{"formula": "SiO2", "sg": "I-4", "experimental value": "SiO2 (P3221): volume 13.03 Å³/atom (diffraction)", "xc": "rigid-ion Morse (force field)", "remark": "doubtful", "atomic volume [Å³ per atom]": 16.0}
{"formula": "Hg₅SSeTe₃", "sg": "R3m", "case": "+2% uniaxial strain parallel to [0001]", "xc": "r2SCAN", "atomic volume [Å³ per atom]": 32.6}